Calculated properties

Q: What does SevenNet-0 (machine-learned potential) give for InGa2AlO6 in R3?
A: The atomic volume is 10 Å³/atom.

Q: What does PET-OMAD-S (machine-learned potential) give for bismuth oxyselenide (Bi2O2Se) in I4/mmm?
A: The atomic volume is 18 Å³/atom.
In experiments on it, the volume is 18.49 Å³/atom (diffraction).

Task: estimate the r²SCAN+rVV10 result for 1T-titanium diselenide.
Answer: atomic volume 22 Å³/atom
In experiments on TiSe2 (P-3m1), the volume is 21.80 Å³/atom (diffraction).

Task: estimate the DFT-PBEsol result for BaZrPb2Se7 in Imma (pressurized to 3 GPa).
Answer: atomic volume 28 Å³/atom

Q: What does DFT-PBEsol give for normal spinel copper(II) gallate?
A: The atomic volume is 10 Å³/atom.

Task: estimate the DFT-PBE result for Pb2ZrNbO6 in P4/mmm.
Answer: atomic volume 14 Å³/atom

Q: What does PET-OMat-S (machine-learned potential) give for Ti4NbN5 in I4/m (-1.5% (001) biaxial strain)?
A: The atomic volume is 10 Å³/atom.

Task: estimate the r²SCAN+rVV10 result for SnGe2Sb2Se6 in R3m.
Answer: atomic volume 26 Å³/atom

Q: What does PBE+D3(BJ) give for Al2B2N3As in P3m1?
A: The atomic volume is 10 Å³/atom.

Task: estimate the GFN1-xTB (tight binding) result for Sn2GeSi5 in Cm.
Answer: atomic volume 24 Å³/atom

Task: estimate the CHGNet 0.3.0+D3(BJ) (machine-learned potential) result for Cs4HFBr2 in Cmmm.
Answer: atomic volume 36 Å³/atom

Task: estimate the DFT-PBEsol result for Nb2ZrRe in P2/m.
Answer: atomic volume 17 Å³/atom

Task: estimate the DFT-r2SCAN result for yttrium oxide (Y2O3) in R-3c.
Answer: atomic volume 15 Å³/atom
In the lab, Y2O3 (Ia-3) shows a volume of 14.90 Å³/atom (295 K, diffraction).

Q: What does PBE+D3 give for antimony telluride (Sb2Te3) in R-3m (pressurized to 6 GPa)?
A: The atomic volume is 29 Å³/atom.
In experiments on Sb2Te3 (R-3m) at ambient pressure, the volume is 31.97 Å³/atom (302 K, diffraction).

Task: estimate the DFT-PBEsol result for Co2Pt3Ni in C2/m (-1% (001) biaxial strain).
Answer: atomic volume 13 Å³/atom

Q: What does PET-OMat-S (machine-learned potential) give for Al2Rh in P4/mmm?
A: The atomic volume is 17 Å³/atom.

Q: What does DFT-PBE give for Sr2PtSO6 in I4/m?
A: The atomic volume is 12 Å³/atom.

Task: estimate the PBE+U result for SrCr2SiO6 in Cc.
Answer: atomic volume 13 Å³/atom

Task: estimate the PET-MAD-S 1.6 (machine-learned potential) result for Ti4Si3C in Fmmm.
Answer: atomic volume 14 Å³/atom

Task: estimate the MACE-MPA-0 (machine-learned potential) result for ScIn2AlN4 in P4mm.
Answer: atomic volume 12 Å³/atom

Q: What does PET-OMat-S (machine-learned potential) give for SnSiS4 in I-4?
A: The atomic volume is 27 Å³/atom.

Task: estimate the PET-MAD-S 1.6 (machine-learned potential) result for ScSi2NbTe8 in Cm (under uniaxial strain of -0.75% in the [010] direction).
Answer: atomic volume 29 Å³/atom

Task: estimate the DFT-PBEsol result for LaPbAlTiO6 in P42/mmc.
Answer: atomic volume 11 Å³/atom

Task: estimate the DFT-PBE result for La3CeO4 in Amm2 (pressurized to 15 GPa).
Answer: atomic volume 19 Å³/atom

Task: estimate the MACE-MPA-0 (machine-learned potential) result for Fe3PtNi8 in Pmmm.
Answer: atomic volume 12 Å³/atom

Task: estimate the PET-OMat-S (machine-learned potential) result for Ga5BP6 in Cm.
Answer: atomic volume 19 Å³/atom

Q: What does PET-OMat-S (machine-learned potential) give for cadmium gallium selenide (CdGa2Se4) in Aem2?
A: The atomic volume is 27 Å³/atom.
When CdGa2Se4 (I-4) is measured, the volume is 25.28 Å³/atom (diffraction).

Q: What does MACE-MPA-0 (machine-learned potential) give for Si3GePb2 in F222?
A: The atomic volume is 22 Å³/atom.

Q: What does r²SCAN+D3(BJ) give for SnGeSe4 in P-3m1 (under uniaxial strain of +2.4% in the [0001] direction)?
A: The atomic volume is 25 Å³/atom.

Task: estimate the SevenNet-0 (machine-learned potential) result for SiC in Pmm2 (+2.4% biaxial strain in the (010) plane).
Answer: atomic volume 11 Å³/atom
Measurements on unstrained SiC (51-layer polytype, R3m) find a volume of 10.34 Å³/atom (diffraction).

Q: What does r²SCAN+SOC give for rhombohedral boron carbide?
A: The atomic volume is 7 Å³/atom.

Task: estimate the MACE-MPA-0 (machine-learned potential) result for Cu2CdSiSe4 in I-4.
Answer: atomic volume 23 Å³/atom